Simulation summary

crystal & symmetry & case & experiment & theory & remark & cell volume per atom [A^3/atom] \\
\hline
NiFe & Pmmn & - & NiFe (P4/mmm): volume 11.49 Å³/atom (diffraction) & DFT-PBEsol & - & 10.8 \\
Fe2GeN4 & Fd-3m & - & - & DFT-PBEsol & - & 9.1 \\
α-lithium nitride & - & +2% (0001) biaxial strain & unstrained Li3N (P6/mmm): volume 11.36 Å³/atom (diffraction) & DFT-PBEsol & - & 11.3 \\
2H-gallium arsenide & - & - & GaAs (F-43m): volume 22.59 Å³/atom (diffraction) & PBEsol+D3(BJ) & - & 22.5 \\
RbScTi2O6 & I-42m & - & - & DFT-PBEsol & - & 11.2 \\
HfCoGe2Si2 & R3m & - & - & PET-MAD-S 1.6 (machine-learned potential) & - & 16.1 \\
wurtzite MgTe & P63mc & -3% biaxial strain in the (0001) plane & unstrained MgTe (P63mc): volume 33.00 Å³/atom (diffraction) & MACE-MPA-0+D3(BJ) (machine-learned potential) & - & 31.9 \\
In5Sb3As2 & I-4m2 & -2.25% (001) biaxial strain & - & DFT-PBE & - & 33.0 \\
MnCoCl2Br2 & C2/m & - & - & rVV10 & not the ground state & 24.1 \\
NiAgCu4Al2 & R3m & +0.8% strain applied along the [11-20] axis & - & DFT-PBE & - & 13.2 \\
MoSi2-type AlAu2 & - & - & - & AM05 & - & 16.3 \\
Cd2Sn2AsP3 & P1 & - & - & PET-OMAD-S (machine-learned potential) & - & 25.7 \\